Simulation summary

Calculations on In2TeS in Fmmm (+1% biaxial strain in the (100) plane) with PET-MAD-S 1.6 (machine-learned potential) yield an E_strain of 0.729 meV per atom and an average in-plane stress (tensile positive) of 0.372 GPa.
Calculations on GaBS2 in P-6m2 (+2.4% biaxial strain in the (0001) plane) with GLLB-SC yield a calculated energy band gap of 2.5 eV.
With PBE+D3(BJ), we obtain for ordered InSe0.5S0.5 in R3m a ΔEf of -0.5 eV per atom.
Calculations on GeC in P3m1 with r2SCAN meta-GGA yield a unit-cell parameter a of 3.226 Å, a length of lattice vector c of 26.42 Å, a mass per unit volume of 5.903 g cm⁻³, a mean nearest-neighbour (NN) spacing of 1.976 Å, a distance from germanium to the closest atom in its first coordination shell of 1.976 Å and a maximum first-shell bond length around germanium of 1.987 Å.
With PET-OMAD-S+D3(BJ) (machine-learned potential), we obtain for tungsten disulphide in P63/mmc a volume per atom of 17 Å³/atom. Experiment gives it a volume of 17.68 Å³/atom (diffraction).
Calculations on Bi3SbTe6 in R3m with rev-vdW-DF2 yield a volume per atom of 34 Å³/atom.
With r2SCAN meta-GGA, we obtain for ZrTaCN in P4/mmm (+1.6% uniaxial strain along [001], other dimensions held) a mean nearest-neighbour (NN) spacing of 2.254 Å, a distance from carbon to the closest atom in its first coordination shell of 2.254 Å and a maximum first-shell bond length around carbon of 2.324 Å.
Calculations on RuCo in R-3m with DFT (PBEsol) (remark: not the ground state) yield a density of states N(E) averaged over approximately EF ± 0.2 eV of 1.345 states/eV per atom, an average Fermi velocity of 4.128 10⁵ m/s, a spin polarisation of the electronic states near the Fermi level of -9.24 %, a maximum site-projected spin moment of 0.962 μ_B, an orientationally averaged unscreened plasma frequency of 8.170 eV and a Drude ħω_p (ab-plane component) of 8.396 eV.
With SevenNet-0 (machine-learned potential), we obtain for ordered PtGe0.25Si0.75 in Pm a ΔEf of -0.6 eV per atom.
With SevenNet-0 (machine-learned potential), we obtain for La2PdTi3O10 in I-4m2 a volume per atom of 13 Å³/atom.
Calculations on 21R-silicon carbide (+1% uniaxial strain along [0001], other dimensions held) with MACE-MPA-0 (machine-learned potential) yield an E_strain of 1.726 meV per atom and a uniaxial stress (tension positive) of 5.196 GPa.
With DFT (PBE), we obtain for ordered NbW0.5Mo0.5 in Cmm2 (+0.8% uniaxial strain along [100]) a maximum first-shell bond length around molybdenum of 3.253 Å and a mean strain normal to the load axis of -0.234 %.
With SCAN, we obtain for rock salt zirconium monocarbide a volume per atom of 13 Å³/atom. Measurements on it find a volume of 12.98 Å³/atom (298 K, diffraction).
Calculations on cubic perovskite barium ruthenate in Pm-3m (-1% uniaxial strain along [111]) with SevenNet-0 (machine-learned potential) yield a volume per atom of 13 Å³/atom. Experimentally, unstrained BaRuO3 (R-3m) has a volume of 13.78 Å³/atom (diffraction).
With r2SCAN meta-GGA, we obtain for TaW2Mo3C6 in P3m1 (+0.75% biaxial strain in the (0001) plane) a perpendicular strain ε⊥ along the (0001) normal of -0.269 %.
Calculations on VMnAl2B2 in Amm2 (-1% biaxial strain in the (001) plane) with PET-OMat-S (machine-learned potential) yield a volume per atom of 10 Å³/atom.
Calculations on GaAlO3 in R3c with DFT (PBEsol) yield a CBM effective mass of 0.33 mₑ.
Calculations on Li2CdSnSi2 in R3m with DFT (PBEsol) yield a ΔEf of -0.1 eV per atom.
Calculations on P-gold monobromide with PBE+D3(BJ) (remark: doubtful) yield a mh* (harmonic average over directions) of 0.705 mₑ.
Calculations on Zr2SnHfO8 in I-42m with r2SCAN meta-GGA yield a CBM effective mass of 0.76 mₑ.
With MACE-MPA-0 (machine-learned potential), we obtain for AsMn2SbO6 in R3m a volume per atom of 13 Å³/atom.
Calculations on a free-standing 2D crystal of PtSSe (+1.6% biaxial strain in its plane) with DFT (PBEsol) (remark: doubtful) yield an E_vac − E_VBM of 5.6 eV.
Calculations on TiSeN2S in I-4m2 (on the lattice of ZrSeN2S) with DFT (PBEsol) yield a calculated energy band gap of 0.0 eV.
Calculations on AgCu3O2 in R-3m with SevenNet-l3i5 (machine-learned potential) (remark: doubtful: it relaxed to a cell whose proportions differ from the given one's by over 8%) yield a lowest q = 0 optical phonon frequency ν_opt (minus sign if imaginary) of 35.82 cm-1.
Calculations on silver antimony sulfide in R3m with DFT (PBEsol) yield a lowest q = 0 optical phonon frequency ν_opt (minus sign if imaginary) of 32.35 cm-1.
Calculations on a free-standing 2D crystal of ordered In0.5Ga0.5Se (+0.8% uniaxial strain in its plane, at right angles to a shortest lattice vector) with DFT-LDA (remark: doubtful) yield an electron affinity of 4.9 eV.
Calculations on Ti3Co3GeSi2 in P-62m (at 12 GPa) with TPSS yield a density of states N(E) averaged over approximately EF ± 0.2 eV of 0.694 states/eV per atom.
Calculations on GeBiSbTe4 in R3m (-2% biaxial strain in the (0001) plane) with DFT (PBEsol) yield a volume per atom of 29 Å³/atom.
With RPBE, we obtain for a free-standing 2D crystal of ordered GaSe0.5S0.5 (-1% biaxial strain in its plane) a CBM effective mass of 0.20 mₑ.
Calculations on rubidium cadmium bromide in P63mc with r2SCAN meta-GGA yield a ΔEf of -1.5 eV per atom. In experiments on RbCdBr3 (Pnma), the formation enthalpy is -727 kJ/mol (by solution calorimetry).
Calculations on tantalum disilicide in Cmcm with r²SCAN+rVV10 yield a density of states N(E) averaged over approximately EF ± 0.2 eV of 0.374 states/eV per atom.
With r2SCAN meta-GGA, we obtain for YSc4N5 in I4/m (+1% biaxial strain in the (110) plane) a volume per atom of 12 Å³/atom.